DFT results

We ran PBEsol+D3+SOC on As1 Cl1 Se1 (No. 156) and found that its computed E_g^dir is 0.998 eV.
We ran HSE06 on Cr1 Pt6 V2 W3 (No. 12) (remark: not the ground state) and found that its computed electronic band gap is 0.00 eV.
We ran LDA on Al3InNPAs2 (Amm2) and found that its N(E) within ~0.4 eV of E_F is 0.168 states/eV per atom.
We ran PET-OMat-S (machine-learned potential) on K2PbSb2 (Ibam) and found that its softest optical mode frequency at q = 0 (negative if unstable) is 31.71 1/cm.
When Au1 Cl4 Li3 (No. 160) is calculated with HSE06, the density is 3.402 g/cm^3, the mean NN distance is 2.364 Å, the unit-cell parameter a is 3.917 Å, the cell parameter along the c axis is 39.62 Å and the mean bond length between the Au site and its 4 nearest neighbours is 2.596 Å.
When Mg2 Pd1 (No. 164) is calculated with r²SCAN+rVV10, the mean atomic volume is 17.2 Å^3/atom.
When Be1 K1 Li1 Te2 (No. 156) is calculated with r²SCAN, the static dielectric constant is 9.8.
When Ga1 Li1 Nb1 Rh1 (No. 216) is calculated with PET-OMat-S (machine-learned potential), the bulk modulus is 146 GPa.
We ran vdW-DF2 on WSi2C3 (Imm2) (+1.5% uniaxial strain along [001]) and found that its N(E) within ~0.2 eV of E_F is 0.465 states/eV per atom, its strain energy is 1.774 meV atom⁻¹ and its uniaxial tensile stress (negative in compression) is 3.522 GPa.
We ran PET-MAD-S 1.6+D3(BJ) (machine-learned potential) on ordered Sc0.5In0.5N (No. 160) (biaxially strained by -1.5% in the (0001) plane) and found that its softest optical mode frequency at q = 0 (negative if unstable) is 99.27 1/cm, its orientation-averaged phonon thermal conductivity at 300 K is 65.15 W/m·K, its phonon thermal conductivity κ_ph in the plane normal to c at 300 K is 75.64 W/m·K, its κ_ph ∥ c at 300 K is 44.15 W/m·K and its orientation-averaged phonon thermal conductivity at 300 K for isotopically pure material is 65.47 W/m·K.
We ran PET-OMat-S (machine-learned potential) on B7N6P (R3m) and found that its softest optical mode frequency at q = 0 (negative if unstable) is 173.3 1/cm.
When Cl2 Cu3 I1 N1 (No. 6) is calculated with LDA, the N(E) within ~0.2 eV of E_F is 0.669 states/eV per atom, the DOS spin polarization near E_F is -20.77 % and the maximum local spin moment is 0.235 Bohr magnetons.
We ran rVV10 on Hf1 Pt4 S10 (No. 12) and found that its formation energy from the elements is -0.68 eV per atom.
When Ba1 O6 Pt2 Sr1 (No. 38) is calculated with MACE-MPA-0 (machine-learned potential), the bulk modulus is 123 GPa.
When Na2ThAs2 (P-3m1) is calculated with HSE06 (remark: doubtful), the harmonic mean of the directional hole effective masses is 0.402 m₀.
When Ca1 Ni1 Si2 (No. 194) is calculated with PBEsol, the formation energy from the elements is -0.64 eV per atom.
We ran r²SCAN on HfTiN2 (Pmmn) and found that its mean atomic volume is 10.6 Å^3/atom.
Experiment gives SrTe (Fm-3m) at ambient pressure a smallest direct gap of 3.6 eV (optical spectroscopy). When SrTe (strontium monotelluride) (No. 194) (at a pressure of 6 GPa) is calculated with HSE06, the computed electronic band gap is 2.28 eV.
We ran r²SCAN on Hg1 Mg2 S4 Zn1 (No. 115) (remark: without LO-TO splitting) and found that its highest-frequency Γ mode without LO–TO splitting is 402 1/cm.
We ran PBEsol on Ga3 Pt1 Sr1 (No. 107) and found that its computed electronic band gap is 0.00 eV.
We ran r²SCAN on beta-TaNO (under biaxial strain of +1.6% in the (010) plane, other dimensions fixed) and found that its strain energy is 10.86 meV atom⁻¹ and its ⟨σ_∥⟩ (tension positive) is 9.771 GPa.
When C1 Hf1 In1 Ta1 (No. 164) is calculated with r²SCAN, the N(E) within ~0.2 eV of E_F is 0.258 states/eV per atom.
When CsGeSbBr6 (P312) is calculated with PET-OMAD-S (machine-learned potential), the elastic constant C44 is 4.98 GPa, the Poisson's ratio from the Hill-averaged bulk and shear moduli is 0.343, the longitudinal wave velocity of the polycrystalline aggregate is 2.217 km s⁻¹, the polycrystalline transverse sound velocity is 1.083 km s⁻¹ and the Debye temperature from elastic constants is 106.0 K.
We ran SevenNet-l3i5 (machine-learned potential) on Ag1 As1 Cl6 K1 (No. 5) and found that its softest optical mode frequency at q = 0 (negative if unstable) is 11.19 1/cm.
When NbIrSn (F-43m) is calculated with PBEsol (remark: doubtful), the static dielectric constant is 31.6.
When Cu1 Ga1 Mg1 (No. 189) is calculated with optB86b-vdW, the N(E) within ~0.2 eV of E_F is 0.335 states/eV per atom.
We ran r²SCAN on Cr1 Cu1 Te4 (No. 10) (biaxially strained by -3% in the (100) plane) and found that its softest optical mode frequency at q = 0 (negative if unstable) is 51.32 1/cm.
We ran PBEsol+D3 on Al2 Ga1 In1 Sb4 (No. 115) (remark: doubtful) and found that its electron band mass is 0.12 m₀.
We ran LDA on Nb1 Pb1 Rh1 (No. 216) (remark: doubtful) and found that its ε_∞ (isotropic average) is 25.85 and its zero-frequency electronic refractive index (directional average) is 5.084.
When Nb1 Ni1 Ti1 (No. 69) is calculated with AM05, the computed electronic band gap is 0.00 eV.
When ScGe (scandium monogermanide) (No. 62) is calculated with LDA (remark: doubtful: it includes the strain energy of another functional's geometry), the formation energy from the elements is -0.91 eV per atom.
We ran r²SCAN on InGa3PSb3 (Amm2) and found that its formation energy from the elements is -0.19 eV per atom.